Calculations on orthorhombic V2O5 (Pmmn) (-1.2% biaxial strain in the (001) plane) with DFT-PBEsol yield a harmonic mean of the directional hole effective masses of 3.577 m0, a ΔE vs. the undeformed cell of 2.573 meV per atom and a mean in-plane stress σ∥ (positive = tensile) of -2.879 GPa. Calculations on Cu3NbSe2S2 (Cmm2) (-1% biaxial strain in the (001) plane) with GLLB-SC yield a harmonic mean of the directional hole effective masses of 0.647 m0. With DFT-PBE, we obtain for BiCu2InO4 (P2/m) (remark: doubtful) a harmonic mean of the directional hole effective masses of 1.366 m0. With DFT-PBE, we obtain for Hf3N2O3 (Cmcm) (at 4 GPa) a harmonic mean of the directional hole effective masses of 0.968 m0. With DFT-PBEsol, we obtain for ScAlO3 (R3c) a harmonic mean of the directional hole effective masses of 1.062 m0, a G_VRH of 103.3 GPa, a VRH-averaged elastic modulus E of 262.3 GPa, a single-crystal elastic constant C11 of 383.4 GPa and a single-crystal elastic constant C12 of 178.1 GPa. When ScAlO3 (perovskite, Pnma) is measured, the shear modulus is 140 GPa (isotropic aggregate). Calculations on ordered Hg0.25Zn0.75S (P3m1) (-1.5% biaxial strain in the (0001) plane) with mBJ yield a harmonic mean of the directional hole effective masses of 0.758 m0. Calculations on ordered CsPbCl0.5Br2.5 (Fmm2) (-2.4% biaxial strain in the (010) plane) with DFT-PBEsol yield a harmonic mean of the directional hole effective masses of 0.231 m0, a ΔE vs. the undeformed cell of 5.723 meV per atom and a mean in-plane stress σ∥ (positive = tensile) of -1.050 GPa. Calculations on ordered Zr0.25Ti0.75O2 (Cm) with DFT-PBE (remark: doubtful) yield a harmonic mean of the directional hole effective masses of 4.564 m0. With PBE+D3(BJ), we obtain for ordered SnS0.5Se1.5 (P-3m1) (at 1 GPa) a harmonic mean of the directional hole effective masses of 0.522 m0. With r2SCAN+rVV10, we obtain for ordered Zr0.5Hf0.5O2 (I-4m2) (on the lattice of ZrTiO4) (remark: doubtful) a harmonic mean of the directional hole effective masses of 2.458 m0. With DFT-PBE, we obtain for ZnSiO3 (R32) (+1.5% uniaxial strain along [11-20]) a harmonic mean of the directional hole effective masses of 1.258 m0. With DFT-PBEsol, we obtain for ordered ZnS0.25Se0.25Te0.5 (R3m) a harmonic mean of the directional hole effective masses of 0.202 m0. Calculations on ordered In0.75Ga0.25Se (P3m1) (+1.5% uniaxial strain along [1-100]) with PBE+D3(BJ) (remark: doubtful: the gap is so narrow that the bands may be inverted) yield a harmonic mean of the directional hole effective masses of 0.088 m0. With DFT (LDA), we obtain for MgGeO3 (I4/mcm) (at 2.5 GPa) (remark: doubtful) a harmonic mean of the directional hole effective masses of 2.126 m0. With DFT-PBEsol, we obtain for YSc2In2N5 (Imm2) (+2% biaxial strain in the (001) plane) a harmonic mean of the directional hole effective masses of 0.296 m0. Calculations on Ta3VO10 (Pm) with DFT-PBE yield a harmonic mean of the directional hole effective masses of 2.602 m0. With DFT-PBE, we obtain for LaY2ScO6 (R3) (remark: doubtful) a harmonic mean of the directional hole effective masses of 2.016 m0. Calculations on NaNbO3 (Pm-3m) with DFT-PBE (remark: doubtful) yield a harmonic mean of the directional hole effective masses of 1.651 m0. With DFT (LDA), we obtain for ordered MgZr0.5Ti0.5O3 (R3) (remark: doubtful) a harmonic mean of the directional hole effective masses of 1.202 m0. Calculations on NiPS3 (C2/m) with r2SCAN+rVV10 yield a harmonic mean of the directional hole effective masses of 1.005 m0 and a max. atomic spin moment ms of 1.356 Bohr magnetons. Measurements on it find an ordered moment of 1.05 μB (for Ni, by neutron diffraction). Calculations on KCuTiN2 (P-4m2) with LDA (VWN) yield a harmonic mean of the directional hole effective masses of 1.447 m0. Calculations on ordered YTa0.5Nb0.5O4 (Pnc2) with DFT (LDA) yield a harmonic mean of the directional hole effective masses of 2.751 m0. With DFT-PBE, we obtain for ordered Zr0.5Ti0.5O2 (P-4m2) (at 10 GPa) (remark: doubtful) a harmonic mean of the directional hole effective masses of 1.356 m0. Calculations on RbVCrO6 (Imma) with RPBE (remark: doubtful) yield a harmonic mean of the directional hole effective masses of 0.962 m0. Calculations on Si2GeO6 (C2) (+1% uniaxial strain along [010]) with DFT-PBE (remark: doubtful) yield a harmonic mean of the directional hole effective masses of 3.589 m0. Calculations on a sheet of BiSbS3 with PBEsol+D3(BJ) yield a harmonic mean of the directional hole effective masses of 1.049 m0. Calculations on PbZnSeTe (P3m1) with PBEsol+U+SOC yield a harmonic mean of the directional hole effective masses of 0.462 m0. Calculations on BiNbO4 (Cmmm) with DFT-PBE yield a harmonic mean of the directional hole effective masses of 0.360 m0. Calculations on ordered Sc0.5Ga0.25Al0.25N (Cm) with DFT-PBE yield a harmonic mean of the directional hole effective masses of 0.424 m0. Calculations on KLaZr2O6 (Pmm2) with DFT (LDA) (remark: doubtful) yield a harmonic mean of the directional hole effective masses of 1.999 m0. Calculations on 4H-SiC (P6_3mc) (-1.2% biaxial strain in the (0001) plane) with DFT-PBEsol yield a harmonic mean of the directional hole effective masses of 0.729 m0, a ΔE vs. the undeformed cell of 5.216 meV per atom and a mean in-plane stress σ∥ (positive = tensile) of -7.150 GPa. Measurements on unstrained SiC (4H, P63mc) find a hole mass of 1 m_e (density-of-states). Calculations on ordered Sr0.5Ca0.5CO3 (Pmc2_1) (+2.25% biaxial strain in the (001) plane, other dimensions held) with DFT-PBE (remark: doubtful) yield a harmonic mean of the directional hole effective masses of 4.254 m0.